Computed values

Na2LaO6I [R-3, No. 148], (11-20) in-plane biaxial strain of +2%, no out-of-plane cell relaxation by r2SCAN+rVV10 => energy relative to the unstrained cell 7.469 meV/atom, mean in-plane stress, positive in tension 4.162 GPa
BaCu2S2 [P-3m1, No. 164] by PET-OMAD-S (machine-learned potential) => volume 19.3 Å³ per atom [experiment: BaCu2S2 (Pnma): volume = 19.67 Å³/atom (diffraction)]
Cd2GeSiAsP3 [P1, No. 1] by hybrid DFT (HSE06) => computed band gap 1.89 eV
MgTiRhTl [F-43m, No. 216] by hybrid DFT (HSE06) => computed smallest direct gap 1.517 eV
IBrCl2 [P-1, No. 2], pressurized to 4 GPa by vdW-DF3-opt2 => computed band gap 0.89 eV
NaScGeO4 [I-4, No. 82] by hybrid DFT (HSE06) => computed smallest direct gap 5.742 eV
ScInAlN3 [P3m1] by TPSS => hole mass (harmonic mean over directions) 0.677 m_e
SnGe2Si5 [Pmm2, No. 25], (100) biaxial strain, ε = -1.2% by DFT (r2SCAN) => lowest optical phonon at the zone centre (negative if imaginary) 73.12 cm⁻¹
TaPd [P4/nmm, No. 129], -0.8% uniaxial strain parallel to [100] by HISS => density of states within about 0.2 eV of the Fermi level 0.330 states/eV per atom, mean Fermi velocity 6.469 10⁵ m/s, energy relative to the unstrained cell 0.545 meV/atom, uniaxial stress, positive in tension -1.442 GPa
MgZnO2 [P-3m1, No. 164], pressurized to 5 GPa by DFT (r2SCAN) => mean lattice thermal conductivity at 300 K 9.462 W/(m K), lattice thermal conductivity across the c axis at 300 K 11.31 W/(m K), lattice thermal conductivity along the c axis at 300 K 5.768 W/(m K), mean lattice thermal conductivity at 300 K with a single isotope of each element 9.728 W/(m K)
Ag3Cu [P63/mmc] by DFT (LDA) => density of states within about 0.2 eV of the Fermi level 0.310 states/eV per atom
Tl2PbI2Cl2 [Cm, No. 8] by DFT-PBEsol => density 5.856 g/cm³, mean distance to the nearest neighbour 3.032 Å, lattice constant a 15.61 Å, lattice constant b 4.450 Å, lattice constant c 8.664 Å, β of the conventional cell 117.6 °
ScNi2P2 [P-3m1, No. 164] by M06-SX => density of states within about 0.2 eV of the Fermi level 0.391 states/eV per atom
Au3Al [P4/mmm, No. 123] by DFT (r2SCAN) => density 15.26 g/cm³, mean distance to the nearest neighbour 2.859 Å, lattice constant a 4.044 Å, lattice constant c 4.113 Å, mean distance from the Au site to its 12 nearest neighbours 2.876 Å
TaIr2Cu [I4/mmm], +1.6% biaxial strain in the (001) plane, other dimensions held by OFR2 => density of states within about 0.2 eV of the Fermi level 0.518 states/eV per atom, mean Fermi velocity 5.311 10⁵ m/s, energy relative to the unstrained cell 12.31 meV/atom, mean in-plane stress, positive in tension 8.653 GPa
TaCuGe [P4/nmm, No. 129] by DFT (r2SCAN) => volume 14.6 Å³ per atom
CuAu-type copper gallium telluride by DFT (r2SCAN) => formation energy -0.34 eV per atom [experiment: CuGaTe2 (I-42d): formation enthalpy = -168.2 kJ/mol, or -0.4358 eV/atom]
Cs2SrMnI4Br2 [I4/mmm, No. 139] by DFT (r2SCAN) => net magnetic moment 0.50 μB per atom
Sr4SnSe5 [R-3m, No. 166] by OFR2 => volume 29.3 Å³ per atom
K2CdSnS4 [I-4], at 2 GPa by PET-OMat-S+D3(BJ) (machine-learned potential) => volume 26.0 Å³ per atom
Fe5Ge [P-3m1, No. 164] by hybrid DFT (HSE06) => formation energy -0.10 eV per atom
V6CN2 [P312, No. 149] by r2SCAN+SOC => volume 10.5 Å³ per atom
wurtzite ZnS [P63mc], +2% biaxial strain in the (10-10) plane by hybrid DFT (HSE06) => computed band gap 3.04 eV [experiment: unstrained ZnS (2H, P63mc): band gap = 3.91 eV (2 K, gap at Gamma)]
Sr2SbSnP [P21/m] by DFT-PBEsol => formation energy -0.79 eV per atom
Hf3PbO8 [P-43m] by DFT-PBEsol => volume 11.3 Å³ per atom
Ca3CuAl3Si2 [P-62m, No. 189] by OFR2 => formation energy -0.44 eV per atom
RuZn2Ge [P63/mmc, No. 194] by hybrid DFT (HSE06) => formation energy -0.19 eV per atom
BaCaAg2Te2F2 [P4mm, No. 99] by DFT (r2SCAN) => hole mass (harmonic mean over directions) 0.512 m_e
Al3Sn [Pm-3m, No. 221] by DFT (r2SCAN) (remark: doubtful) => mean Fermi velocity 11.13 10⁵ m/s
In3Ga3P4Sb2 [P3m1, No. 156] by DFT-PBEsol => shear modulus (Hill average) 31.86 GPa, Young's modulus (Hill average) 81.43 GPa, elastic constant C11 108.0 GPa, elastic constant C12 38.31 GPa, elastic constant C13 33.03 GPa, elastic constant C33 125.9 GPa
In3Ga2P2Sb3 [R3m, No. 160], uniaxial strain ∥ [0001]: +1%, transverse dimensions constant by DFT-PBEsol (remark: without LO-TO splitting) => highest zone-center phonon frequency 306 cm⁻¹
IrNi2InB [P4/mmm, No. 123] by OFR2 => density of states within about 0.2 eV of the Fermi level 0.519 states/eV per atom